Computed values

Formula, Symmetry, System, Method, Remark, Energy of formation [eV/atom], experiment
AsGaSe2Te, R3m, -, PET-MAD-S 1.6 (machine-learned potential), doubtful: it includes the strain energy of another functional's geometry, -0.27, -
W2Ta2Si3Ge, No. 25, -, PBEsol, -, -0.18, -
Sc6BSnSi, No. 174, -, revPBE, -, -0.43, -
ZrMo2IrSi4, No. 6, -, PET-OMat-S (machine-learned potential), -, -0.41, -
Ba2TiVO6, No. 123, -, PBE, -, -2.90, -
CsCl-type LaZn, No. 221, -, PBEsol+D3(BJ), -, -0.25, "formation enthalpy -60 kJ/mol, or -0.311 eV per atom (give or take 0.053, at 298 K, by solution calorimetry in tin)"
VRh2O6, No. 136, -, PBE+U, -, -1.68, -
InTiCN, P4/mmm, -, SevenNet-0 (machine-learned potential), doubtful: it relaxed to a cell whose proportions differ from the given one's by over 8%, -0.07, -
Sc5TiN6, No. 164, -, r2SCAN, doubtful: it includes the strain energy of another functional's geometry, -2.17, -
4H-SiC, -, relaxed from P63mc polymorph 1, PBEsol, doubtful: it includes the strain energy of another functional's geometry, -0.27, formation enthalpy -66.6 kJ/mol (4H)
Zr2TiN3, P-3m1, -, r2SCAN, -, -1.90, -
HfV3Si4, No. 6, -, r2SCAN, doubtful: it includes the strain energy of another functional's geometry, -0.47, -
LiMgC12, No. 191, -, PBE, -, 0.01, -
Al3PAs2, No. 44, -, PBEsol, doubtful: it includes the strain energy of another functional's geometry, -0.48, -
Zr4CoIr3Sb4, No. 215, -, PBEsol, -, -0.92, -
cubic Laves phase LaIr2, -, -, MACE-MPA-0 (machine-learned potential), -, -0.72, -
AlB4N3As2, No. 8, -, PBE, doubtful: it includes the strain energy of another functional's geometry, -0.37, -
In2GaAlSb4, R3m, -, rSCAN, doubtful: it includes the strain energy of another functional's geometry, -0.22, -
In4Ga2P3As3, No. 8, -, revTPSS, doubtful: it includes the strain energy of another functional's geometry, -0.20, -
HfSi2Ge3, I-4m2, -, PBEsol, -, 0.29, -
RuMn3S8, No. 148, -, PBE, -, -0.52, -
ScAlO3, R3c, -, LDA, doubtful: it includes the strain energy of another functional's geometry, -3.63, -
Si3GeSn2, No. 8, -, MACE-MPA-0 (machine-learned potential), -, 0.09, -
Zn4InGaO7, No. 194, -, LDA, doubtful: it includes the strain energy of another functional's geometry, -1.84, -